Calculated properties

chalcopyrite BeSiN2 / MS0 / calculated smallest direct gap 4.298 eV
Y4Te3Se3S (space group C2) / TM (remark: doubtful: the cell and its end members may not have kept one structure) / E_mix (ref. Y4Te3S4 and Y4Te3Se4, both C2/m) 6.721 meV/atom
HgI (space group Cmme) / rVV10 / wavenumber of the lowest-lying optical phonon at the Brillouin zone centre (negative if imaginary) -56.99 cm⁻¹
Au3PdPt8 (space group C2/m) / PBEsol / polycrystalline longitudinal sound velocity 3.986 km/s / transverse sound velocity vt of the polycrystalline aggregate 1.668 km/s / θD from elastic constants 225.4 K
chalcopyrite GaCuTe2 (space group I-42d) / PET-OMat-S (machine-learned potential) / wavenumber of the lowest-lying optical phonon at the Brillouin zone centre (negative if imaginary) 53.98 cm⁻¹
ordered LuP0.75Sb0.25 (space group Cmmm) / PBEsol+SOC / density of states N(E) averaged over approximately EF ± 0.2 eV 0.135 states/eV per atom
SnCu2Te3 (space group Imm2), (001) plane strained biaxially by -1.6% / PET-MAD-S 1.6 (machine-learned potential) / wavenumber of the lowest-lying optical phonon at the Brillouin zone centre (negative if imaginary) 46.82 cm⁻¹
V2HfN3 (space group P-6m2) / PET-MAD-S 1.6 (machine-learned potential) / formation energy from the elements -1.39 eV atom⁻¹
Pb4SSe2Te (space group P2/m) / r2SCAN / wavenumber of the lowest-lying optical phonon at the Brillouin zone centre (negative if imaginary) -48.99 cm⁻¹
FeVP (space group P63/mmc) / HSE06 / calculated energy gap 0.00 eV
Ba2In2O5 (space group I-42m) / evGW0@r2SCAN / calculated energy gap 3.05 eV [lab value: Ba2In2O5 (Ima2): optical gap 2.94 eV (at an unstated temperature, by diffuse reflectance spectroscopy, on a polycrystal)]
Sc3LuS4F4 (space group I4mm), (110) plane strained biaxially by +1.5% / SevenNet-0+D3(BJ) (machine-learned potential) / mean atomic volume 14.3 Å^3/atom
Ga3GeCN3 (space group Pm), fixed Ga3SiCN3 cell / HSE06+BSE / n_BSE(589 nm) 2.546
Sc2Ba2O5 (space group C2/m) / HSE06 / calculated energy gap 5.20 eV
Pd2CuV (space group I-4m2) / AM05 / net spin moment 0.25 μB/atom
ZnIr2V (space group P4/mmm) / r2SCAN / mass per unit volume 15.20 g/cc / average nearest-neighbor distance 2.613 Å / length of lattice vector a 2.826 Å / c 6.851 Å / avg. NN distance at the Ir site (14 neighbors) 2.801 Å
Al2GaBN4 (space group I-4), -3% biaxial strain in (001), no Poisson relaxation / HSE06 / calculated smallest direct gap 4.460 eV
In2Sc3Y2N7 (space group R3m), (0001) plane strained biaxially by -4.5% / PBEsol / wavenumber of the lowest-lying optical phonon at the Brillouin zone centre (negative if imaginary) 64.76 cm⁻¹
TiNbMn2 (space group P4/mmm) / r2SCAN+SOC / calculated energy gap 0.00 eV
Mn2Hg2CdO5 (space group R3m) / CHGNet 0.3.0 (machine-learned potential) (remark: without LO-TO splitting) / top zone-centre optical mode 408 cm⁻¹
ZnCaGeSe4 (space group I-4) / PET-MAD-S 1.6 (machine-learned potential) / formation energy from the elements -0.97 eV atom⁻¹
GaPtZr (space group P63/mmc) / r2SCAN (remark: without LO-TO splitting) / top zone-centre optical mode 252 cm⁻¹
PtLa2Se (space group P4/mmm) / PBEsol / θD from elastic constants 199.2 K
Nb2RuMo (space group C2/m) / SG4 / density of states N(E) averaged over approximately EF ± 0.2 eV 0.724 states/eV per atom / average Fermi velocity 5.362 10⁵ m/s